{"formula": "monoclinic ordered InAs0.4Sb0.6", "sg": "#8", "case": "substitutional Sn impurity at the Sb site (site 3 of 3), 1 of 9 replaced", "xc": "PBE", "lattice constant a [Å]": 7.902, "length of lattice vector b [Å]": 4.576, "unit cell dimension c [Å]": 18.86, "average nearest-neighbor distance at the 4-coordinate dopant site [Å]": 2.807, "change in cell volume per atom [%]": -0.056}
{"formula": "tetragonal CuGdAs2", "sg": "#129", "case": "(100) surface, 5.9 Å slab", "xc": "PBE", "highest spin magnetic moment among all atomic sites [μB]": 6.931}
{"formula": "rhombohedral Al2NP", "sg": "#160", "case": "substitutional C impurity at the P site, 1 of 7 replaced", "xc": "PBEsol", "remark": "doubtful: the moment doesn't fit the electron count, so bands are partly filled on this k-mesh", "net μ_spin per cell [μB]": 0.554, "highest spin magnetic moment among all atomic sites [μB]": 0.040}
{"formula": "ordered W0.5Mo0.5Si2", "case": "(010) thin film, t_film ≈ 8 Å, surface ∥ parent {001}_tet, As replacing the outermost Si", "xc": "revPBE+SOC", "calculated bandgap energy [eV]": 0.0}
{"formula": "rhombohedral AlTi5SiC3", "sg": "#160", "case": "neutral missing C atom (site 1 of 3), simulation box of 40 atoms", "xc": "PBEsol", "density of states within about 0.4 eV of the Fermi energy [states/eV per atom]": 0.400}
{"formula": "R8 Si", "case": "(11-20) surface, H-capped slab of thickness 16.4 Å", "xc": "PBEsol", "CBM depth below vacuum [eV]": 4.1}
{"formula": "monoclinic AlAgSb4O12", "sg": "#10", "case": "neutral missing Sb atom (site 2 of 2), 36-atom cell, μi = μi(pure element)", "xc": "PET-MAD-S 1.6 (machine-learned potential)", "formation enthalpy [eV]": 8.5}
{"formula": "trigonal Cd2PI", "sg": "#156", "case": "(11-20) surface, 4.3 Å slab", "xc": "HSE06@PBE", "calculated minimum direct band gap [eV]": 3.349}
{"formula": "fluorite-type CoSi2", "case": "substitutional In impurity at the Si site, 1 of 16 replaced", "xc": "PBEsol", "substitution energy [eV]": 2.2}
{"formula": "InGaZnO4", "sg": "R3m", "case": "Pb substituting for Ga, 1 in 4", "xc": "PBE", "calculated width of the largest electronic gap close to EF [eV]": 0.526, "calculated energy gap between occupied and unoccupied states [eV]": 0.000, "measured": "undoped InGaZnO4 (R-3m): band gap = 3.5 eV (single crystal)"}
{"formula": "tetragonal Mg4LaSi3", "sg": "#123", "case": "substitutional Bi impurity at the Si site (8-fold site), 1 of 12 replaced", "xc": "PET-OMat-S (machine-learned potential)", "substitution energy [eV]": 0.6}
{"formula": "monoclinic Bi2Sb4Se6Te3", "sg": "#12", "case": "2D sheet, N = 2 layers", "xc": "PBE+D3(BJ)", "average nearest-neighbor distance ⟨dNN⟩ [Å]": 2.874, "vertical distance between the top and bottom atoms [Å]": 16.97, "average spacing between adjacent layers [Å]": 9.658}
{"formula": "monoclinic ordered Sn0.25Ge0.125Si0.625", "sg": "#6", "case": "neutral interstitial Cu, 32-atom cell, μi = μi(pure element)", "xc": "r2SCAN", "remark": "doubtful: it includes the strain energy of another functional's geometry", "formation enthalpy [eV]": 1.5}
{"formula": "ThSiO4", "sg": "I41/amd", "xc": "r²SCAN+D3(BJ)", "ε∞ (isotropic average)": 3.509, "mean long-wavelength refractive index": 1.873, "optical birefringence (extraordinary minus ordinary)": 0.056, "measured": "refractive index = 1.8 (thorite, at 589 nm, anisotropic crystal)"}
{"formula": "tetragonal HfO2", "case": "(100) surface, 19.7 Å slab", "xc": "PBE", "calculated minimum direct band gap [eV]": 3.833, "measured": "bulk HfO2 (phase not stated): smallest direct gap = 5.9 eV"}
{"formula": "orthorhombic SnBa2O4", "sg": "#55", "xc": "r2SCAN", "calculated width of the largest electronic gap close to EF [eV]": 2.611, "calculated energy gap between occupied and unoccupied states [eV]": 2.611}
{"formula": "orthorhombic ordered Ge0.5Si0.5O2", "sg": "#65", "case": "neutral missing Ge atom, simulation box of 24 atoms", "xc": "vdW-DF-cx", "remark": "doubtful: the moment doesn't fit the electron count, so bands are partly filled on this k-mesh", "calculated width of the largest electronic gap close to EF [eV]": 3.133, "calculated energy gap between occupied and unoccupied states [eV]": 0.000}
{"formula": "hexagonal VRbCl3", "sg": "#194", "case": "substitutional S impurity at the Cl site, with 5.56% sulfur", "xc": "PBE", "net μ_spin per cell [μB]": 16.99, "highest spin magnetic moment among all atomic sites [μB]": 2.560}
{"formula": "orthorhombic SnSrO3", "sg": "#74", "case": "neutral missing Sr atom, 30-atom cell, μi = μi(pure element)", "xc": "PBEsol+D3(BJ)", "remark": "doubtful: it includes the strain energy of another functional's geometry", "formation enthalpy [eV]": 10.4}
{"formula": "CuAu-ordered GaP0.5As0.5", "sg": "#115", "case": "substitutional N impurity at the P site, with 12.5% nitrogen", "xc": "PBE0@PBE", "calculated width of the largest electronic gap close to EF [eV]": 1.897, "calculated energy gap between occupied and unoccupied states [eV]": 1.897, "measured": "undoped GaP0.5As0.5 (alloy, F-43m): band gap = 2.0 eV (300 K)"}
{"formula": "MnFeGe4", "case": "(100) film, about 9 Å thick, with Sn for the outermost Ge", "xc": "PBE", "density of states within about 0.2 eV of the Fermi energy [states/eV per atom]": 0.825, "spin polarization near EF [%]": -33.88, "highest spin magnetic moment among all atomic sites [μB]": 2.673}
{"formula": "TaMoS2Te2", "sg": "P-6m2", "case": "neutral S vacancy, 24-atom cell, from the pure elements", "xc": "r²SCAN+rVV10", "remark": "doubtful: it includes the strain energy of another functional's geometry", "formation enthalpy [eV]": 3.2}
{"formula": "trigonal Sn2AgAu", "sg": "#164", "xc": "PBE", "remark": "doubtful: it includes the strain energy of another functional's geometry", "E_form [eV atom⁻¹]": 0.0}
{"formula": "trigonal ordered HfS1.75Se0.25", "sg": "#156", "case": "substitutional As impurity at the S site (site 2 of 3), 1 of 21 replaced", "xc": "PBE+D3(BJ)", "remark": "doubtful", "net μ_spin per cell [μB]": 0.251, "highest spin magnetic moment among all atomic sites [μB]": 0.040}
{"formula": "orthorhombic ordered Hf0.5Ti0.5VO4", "sg": "#35", "case": "neutral Ti-on-vanadium antisite (site 1 of 2), 24-atom cell, μi = μi(pure element)", "xc": "r2SCAN", "remark": "doubtful: it includes the strain energy of another functional's geometry", "formation enthalpy [eV]": -2.0}
{"formula": "hexagonal CuCo", "sg": "#187", "case": "(11-20) surface, 7.5 Å slab", "xc": "PBE", "average nearest-neighbor distance ⟨dNN⟩ [Å]": 2.396, "slab thickness between the outermost nuclei [Å]": 6.222, "shortest interatomic contact [Å]": 2.328}
{"formula": "SiC", "sg": "I4/mmm", "case": "N substituting for C, under +2% of biaxial strain in the (001) plane, 1 in 16", "xc": "PBE+D3(BJ)", "substitution energy [eV]": -2.0}
{"formula": "trigonal MoNbN2", "sg": "#156", "case": "(11-20) surface, 5.8 Å slab", "xc": "PBE", "average nearest-neighbor distance ⟨dNN⟩ [Å]": 2.073, "slab thickness between the outermost nuclei [Å]": 4.256, "shortest interatomic contact [Å]": 2.028}
{"formula": "tetragonal Ru2NbTi", "sg": "#123", "xc": "MACE-MPA-0 (machine-learned potential)", "min. optical phonon freq. at Γ (imag. as negative) [cm-1]": 108.0}
{"formula": "tetragonal AgSrSeF", "sg": "#129", "xc": "PBE", "bulk modulus B0 [GPa]": 52}
{"formula": "monoclinic SnHfPb4Sb2O13", "sg": "#8", "xc": "PBEsol", "E_form [eV atom⁻¹]": -1.8}
{"formula": "Ba2NaOsO6", "sg": "Fm-3m", "case": "neutral Ba vacancy, 30-atom cell, from the pure elements", "xc": "WC", "remark": "doubtful: it includes the strain energy of another functional's geometry", "formation enthalpy [eV]": 6.8}